DFT results

According to PBEsol+U, the (001) face of stranskiite (CuZn2As2O8) (18.8 Å thick) has a largest spin moment on one atom of 0.677 μB.

At the GGA-PBE level, the (100) face of monoclinic ordered TiGe0.5Si1.5 [C2] (8.5 Å thick) shows a work function of 4.20 eV.

At the PBE+U level, Mg substituting for Cu in Cu2InAlO4 [P-3m1] (1 in 8) (remark: doubtful) shows a net spin moment of the cell of 0.000 μB and a largest spin moment on one atom of 0.000 μB.

According to optB88-vdW, a two-dimensional crystal of rhombohedral BiScSe2Te [R3m] (1 ML) (remark: doubtful) has an ionization energy of 6.02 eV.

According to PET-OMat-S (machine-learned potential), Pb on the Al site (next to 4 Al and 10 Li) in trigonal Li5Al4 [P-3m1] (1 out of 16) has a substitution energy of 0.45 eV.

According to PET-OMat-S (machine-learned potential), monoclinic PbSiSn2 [Cm] has a shear modulus (Hill average) of 20.25 GPa, a Young's modulus (Hill average) of 51.57 GPa, a highest zone-centre vibration of the computed cell of 303.8 cm⁻¹ and an energy of mixing from SiSn and PbSn in the Cm structure of 56.28 meV/atom.

According to GGA-PBEsol, orthorhombic GaAlNP [Pmm2] has a shear modulus (Hill average) of 64.30 GPa, a Young's modulus (Hill average) of 164.0 GPa, a Poisson's ratio (Hill average) of 0.275 and a Vickers hardness (empirical estimate) of 9.710 GPa.

According to SevenNet-l3i5 (machine-learned potential), the (001) face of monoclinic CdHfO3 [C2/m] (21.2 Å thick) has a surface energy of 0.85 J/m2.

According to PET-OMat-S (machine-learned potential), trigonal CuAg7Cd4 [P-3m1] (remark: doubtful: the cell and its end members may not have kept one structure) has an energy of mixing from Cu2Cd and Ag2Cd in the P63/mmc structure of 3.005 meV/atom.

At the r2SCAN+rVV10 level, a sheet of GeO [P4/nmm] (5 layers) shows a mean distance to the nearest neighbour of 2.055 Å, a height between the outermost atoms of 19.33 Å and a mean spacing of the layers of 4.310 Å.

According to PET-OMAD-S (machine-learned potential), the (100) face of orthorhombic ordered NbAs0.5P0.5 [Imm2] (6.7 Å thick) has a surface energy of 2.48 J/m2.

According to GGA-PBE, orthorhombic Zn3SeTe2 [F222] has a highest zone-centre vibration of the computed cell of 197.6 cm⁻¹.

According to GGA-PBEsol, Zn on the Ir site (next to 2 Ir, 2 Ni and 6 Si) in monoclinic Ir2PtNiSi4 [Pm] (1 out of 8) has a density of states within about 0.4 eV of the Fermi level of 0.229 states/eV per atom.

At the PET-OMat-S (machine-learned potential) level, the (010) surface of FeCoB [Ima2] (10.0 Å film) shows a surface energy of 3.22 J/m2.

At the GGA-PBE level, the (11-20) face of wurtzite MgO (9.9 Å thick) shows a surface energy of 1.33 J/m2. Experimentally, MgO (Fm-3m) has a mean surface energy of 1.04 J/m² (powder, heat of solution).

According to PBE0, triclinic Al13In2GeP12As4 [P1] (remark: doubtful) has a largest spin moment on one atom of 0.000 μB.

At the GGA-PBEsol level, the (11-20) face of rhombohedral HfTaC2 [R-3m] (8.0 Å thick) shows a surface energy of 3.74 J/m2.

At the GGA-PBEsol level, the (100) surface of Al5As4Sb [I-4m2] (8.2 Å film) shows a mean distance to the nearest neighbour of 2.463 Å, a distance between the film's outermost nuclei of 7.054 Å and a shortest distance between two atoms of 2.429 Å.

At the LDA level, trigonal TaWS3Te [P3m1] shows a density of states within about 0.4 eV of the Fermi level of 0.409 states/eV per atom.

At the MACE-MPA-0 (machine-learned potential) level, monoclinic NiAgCu2 [P2_1/m] shows a formation energy of 0.14 eV/atom.

According to GGA-PBE, the (0001) surface of corundum-type In2O3 [R-3c] (9.7 Å film) has an electron affinity of 4.99 eV. Measurements on In2O3 (Ia-3) find an electron affinity of 4.5 eV.

At the GGA-PBEsol level, the (11-20) surface of wurtzite AgBr [P63mc] (17.4 Å film) shows a surface energy of 0.06 J/m2.

At the HSE level, the (010) face of monoclinic SnSi3CGe3 [Cm] (7.6 Å thick) shows a computed band gap of 0.00 eV.

At the GGA-PBEsol level, the (11-20) face of trigonal LaYO3 [P3m1] (5.7 Å thick) shows a mean distance to the nearest neighbour of 2.198 Å, a distance between the film's outermost nuclei of 4.397 Å and a shortest distance between two atoms of 2.062 Å.

According to LDA, a two-dimensional crystal of monoclinic ordered Mg0.5Zn0.5Cl2 [C2/m] (layer count 4) has a computed smallest direct gap of 4.188 eV.

At the GGA-PBEsol level, the (010) face of orthorhombic AgInBi [Imm2] (8.4 Å thick) shows a density of states within about 0.2 eV of the Fermi level of 0.555 states/eV per atom.

At the LDA level, the neutral vacancy (site 1 of 2) in graphite (C) [P6_3/mmc] (+3% biaxial strain in the (0001) plane, 48-atom supercell) (remark: doubtful: the moment doesn't fit the electron count, so bands are partly filled on this k-mesh) shows a net spin moment of the cell of 2.412 μB and a largest spin moment on one atom of 0.195 μB.

According to PBEsol+D3, wurtzite CdS [P63mc] has a volume of 24.2 Å³/atom. Experiment gives it a volume of 25.12 Å³/atom (diffraction).

At the GGA-PBEsol level, a two-dimensional crystal of ordered GeS0.25Te0.75 shows a lattice constant a of 4.075 Å, a lattice constant b of 8.348 Å, a mean distance to the nearest neighbour of 2.603 Å, a height between the outermost atoms of 3.112 Å and a mean distance from Te to its 3 nearest neighbours of 2.792 Å.

According to r²SCAN, orthorhombic Cs2SnBr3I3 [Fmm2] (remark: doubtful: it includes the strain energy of another functional's geometry) has a formation energy of -1.39 eV/atom.

At the LDA level, the (10-10) face of wurtzite MgTe (16.0 Å thick) (remark: doubtful: it includes the strain energy of another functional's geometry) shows a surface energy of 0.38 J/m2.

At the r2SCAN+SOC level, the (010) face of orthorhombic TiTaSi4 [Amm2] (5.3 Å thick) (remark: doubtful: it includes the strain energy of another functional's geometry) shows a surface energy of 2.04 J/m2.